| compound | symmetry | functional | bulk modulus B [GPa] | experiment |
|---|---|---|---|---|
| ZrGeO4 | I4_1/a, No. 88 | vdW-DF-cx | 222 | bulk modulus 238 GPa (high-pressure angle-dispersive powder X-ray diffraction) |
| rocksalt CaO | - | HSEsol | 123 | bulk modulus 112.5 GPa (rock salt, single crystal, 298 K, adiabatic, ultrasonic pulse) |
| BaZnF4 | Cmc2_1, No. 36 | vdW-DF3-opt2 | 59 | - |
| LiAlSi2O6 | C2/c | AM05 | 134 | bulk modulus 117 GPa (spodumene, Reuss average from single-crystal elastic constants) |